SOGGA run on Y₅PdCu₄ (space group #123) finished: calculated VBM–CBM gap = 0.0 eV
PBEsol+DMFT run on CaLa₂RhS₂O₄ (space group #2) finished: calculated VBM–CBM gap = 0.0 eV
r²SCAN+D3(BJ) run on V3Te2 (space group Fmmm) finished: calculated VBM–CBM gap = 0.0 eV
HSE06 hybrid DFT run on Hf₄Se(1 0 0) (space group #122), thickness t = 4.1 Å finished: calculated VBM–CBM gap = 0.0 eV
r2SCAN meta-GGA run on Be₂Zn₃SSe₄(1 0 0) (space group #119), thickness t = 7.6 Å finished: calculated VBM–CBM gap = 2.7 eV
WC run on ZrMoO5 (space group C2/c) finished: calculated VBM–CBM gap = 2.1 eV
HSE06 hybrid DFT run on MgZn2O3 (space group P-3m1) finished: calculated VBM–CBM gap = 3.7 eV; vs expt.: MgZn2O3 (alloy, P63mc): band gap 3.99 eV (film, optical transmission)
r2SCAN meta-GGA run on Mo2Sb3 (space group C2/m), (100) surface, 11.8 Å film finished: calculated VBM–CBM gap = 0.0 eV
HSE06 hybrid DFT run on VPd₂Cu(1 1 0) (space group #123), thickness t = 5.8 Å finished: calculated VBM–CBM gap = 0.0 eV
HSE03 run on WMo2O6 (space group P42/mnm) finished: calculated VBM–CBM gap = 0.0 eV
HSE06 hybrid DFT run on ScInAlN3 (space group C2/c) finished: calculated VBM–CBM gap = 3.1 eV
PBEsol+D3(BJ) run on CaAu₂Si₂(1 0 0) (space group #139), thickness t = 8.6 Å finished: calculated VBM–CBM gap = 0.0 eV